When Ta3NbTi2C6 [C2] (at 5 GPa) is calculated with optB88-vdW, the volume is 10.7 Å3/atom.
We ran SCAN on RhW [#187] and found that its volume is 14.4 Å3/atom.
When InCu₂ScO₄ [#10] (biaxially strained by -1% in the (001) plane) is calculated with GGA-PBE, the volume is 13.5 Å3/atom.
We ran PET-OMat-S (machine-learned potential) on Cu₃AsS₄ [#31] (biaxially strained by -1% in the (001) plane) and found that its volume is 18.3 Å3/atom. As measured, unstrained Cu3AsS4 (Pmn21) has a volume of 18.27 Å³/atom (diffraction).
When MoZr₄W₃Si₈ [#6] is calculated with MACE-MPA-0 (machine-learned potential), the volume is 15.9 Å3/atom.
When Ga₄PAs₃ [#8] is calculated with GGA-PBE, the volume is 23.0 Å3/atom.
When Ti2Ir3Pt3B2 [P4mm] (at 12 GPa) is calculated with MACE-MPA-0 (machine-learned potential), the volume is 13.9 Å3/atom.
We ran PET-OMAD-S (machine-learned potential) on BST50 [#225] and found that its volume is 12.2 Å3/atom.
When CrB-type calcium monosilicide (-3% uniaxial strain parallel to [010]) is calculated with SevenNet-l3i5 (machine-learned potential), the volume is 23.4 Å3/atom. In the lab, unstrained CaSi (Cmcm) shows a volume of 24.22 Å³/atom (diffraction).
When Al₂NiRh [#123] is calculated with GGA-PBEsol, the volume is 12.5 Å3/atom.
We ran RPBE on α-quartz GeO2 [P3221] and found that its volume is 15.2 Å3/atom. Experiment gives GeO2 (P3221) a volume of 13.54 Å³/atom (298 K, diffraction).
We ran MEAM (force field) on Ni₆FeMn [#123] (biaxially strained by +2.4% in the (110) plane) and found that its volume is 11.6 Å3/atom.
We ran GGA-PBE on CoAgCaAs₂ [#119] (biaxially strained by -0.5% in the (001) plane) and found that its volume is 19.1 Å3/atom.
We ran LDA on ζ′-SnAu₅ and found that its volume is 17.6 Å3/atom. Experiment gives it a volume of 17.88 Å³/atom (diffraction).
When SnSi₂O₆ [#15] is calculated with SevenNet-0 (machine-learned potential), the volume is 12.6 Å3/atom.
We ran MACE-MPA-0 (machine-learned potential) on Pd₂TeSe₃ [#4] and found that its volume is 21.6 Å3/atom.